Computed values

GaB2NP2 (P3m1); r²SCAN; volume 12 Å³ per atom
epsilon-InSe (P-6m2), +0.5% uniaxial strain along [11-20]; MACE-MPA-0+D3(BJ) (machine-learned potential) (remark: without LO-TO splitting); highest zone-center phonon frequency 222 cm⁻¹ [experiment: unstrained InSe (P-6m2): highest zone-centre phonon 226 cm⁻¹ (Raman scattering)]